crystal, symmetry, system, theory, remark, result, observed
orthorhombic Ti2NbMoN2, "Imm2, no. 44", lattice parameters set to Ti2VMoN2 values, LDA, -, density of states within about 0.2 eV of the Fermi energy 0.538 states/eV per atom, -
tetragonal CuAuCdGeTe4, "I-4, no. 82", -, PBEsol, -, volume per atom 29.3 A^3/atom, -
K2LiSb, R3m, -, HSEsol, -, lowest zone-center optical phonon frequency (negative if imaginary) 90.14 cm⁻¹, -
orthorhombic Fe2InB2, "Cmmm, no. 65", -, r²SCAN, not the ground state, magnetic moment 0.59 Bohr magnetons per atom, -
ZrPdNiSi2, I-4m2, -, r²SCAN, -, heat of formation -0.80 eV per atom, -
LiGaSTe, Cc, -, r²SCAN, -, volume per atom 24.7 A^3/atom, -
tetragonal Zn2SnO4, "I-42m, no. 121", -, rigid-ion Morse (force field), without LO-TO splitting, highest-frequency Γ mode without LO–TO splitting 753 cm⁻¹, "Zn2SnO4 (inverse spinel, Fd-3m): highest zone-centre phonon = 667 cm⁻¹ (ceramic, 300 K, Raman spectroscopy)"
tetragonal Fr2ZnF5, "P4/mmm, no. 123", "under uniaxial strain of +2% in the [110] direction, other dimensions fixed", optB88-vdW, "doubtful: the average over energy may be far from the value at the Fermi level itself, and can even change the other way", density of states within about 0.2 eV of the Fermi energy 0.900 states/eV per atom, -
PbZn4Te5, Imm2, -, HSE06, -, computed energy gap 1.66 eV, -
tetragonal Cs2CdZrO4, "I-4, no. 82", -, r²SCAN, doubtful, hole effective mass (harmonic mean over directions) 2.917 m_0, -
rhombohedral BaTaN2, "R-3m, no. 166", -, optB88-vdW, without LO-TO splitting, highest-frequency Γ mode without LO–TO splitting 539 cm⁻¹, -
trigonal Rb2TiCl6, "P-3m1, no. 164", -, PBEsol, without LO-TO splitting, highest-frequency Γ mode without LO–TO splitting 324 cm⁻¹, -
monoclinic NiPtAg2O4, "P2/m, no. 10", [010] axis strained uniaxially by +3%, BEEF-vdW, -, computed energy gap 0.19 eV, -
hexagonal TiHf2B6, "P6/mmm, no. 191", -, r²SCAN, -, bulk modulus B0 260 GPa, -
trigonal PbSi5C6, "P31m, no. 157", -, PET-MAD-S 1.6 (machine-learned potential), -, G_Hill 150.9 GPa; VRH Young's modulus 361.9 GPa; C11 422.9 GPa; C12 107.8 GPa; C13 66.43 GPa; C33 475.1 GPa, -
AgSn4, Ccce, -, MACE-MPA-0 (machine-learned potential), without LO-TO splitting, highest-frequency Γ mode without LO–TO splitting 127 cm⁻¹, -